formula; space group; system; method; remark; ionization potential [eV]; observed
InScZnO4; R3m; (11-20) surface, 8.5 Å film; r2SCAN meta-GGA; -; 5.57; -
theta-Al2O3; -; (100) surface plane, 11.5 Å thick film; DFT-LDA; -; 7.27; -
cotunnite (PbCl2); Pnma; (010) surface plane, 4.5 Å thick film; DFT-LDA; -; 7.04; -
GaS; P-6m2; 2D sheet, layer number N = 1; r2SCAN+rVV10; -; 6.55; GaS (P63/mmc): ionisation energy = 6.5 eV (ultraviolet photoemission in ultrahigh vacuum)
MgV2O6; C2/m; (110) surface, 9.8 Å film; LDA+U; -; 7.51; -
ZnCdSeTe; R3m; (11-20) surface plane, 6.4 Å thick film; WC; -; 5.46; -
wolframite-type WMgO4; -; (001) surface plane, 10.0 Å thick film; DFT (PBEsol); -; 7.53; -
BiSbSTe2; R3m; 2D sheet, 2 layers thick; DFT-LDA; doubtful; 4.51; -
alpha-quartz SiO2; -; (0001) surface plane, 5.5 Å thick film; HSE06@PBE; -; 9.67; SiO2 (amorphous): ionisation energy = 9.4 eV
NbS2Cl2; C2/m; 2D sheet, 2 layers thick; PBE+D3(BJ); -; 5.54; -
ZnMgO2; Cm; (010) surface plane, 8.1 Å thick film; HSE03; -; 6.56; -
MoWO4; Cm; 2D sheet, 2 layers thick; HSEsol; -; 7.11; -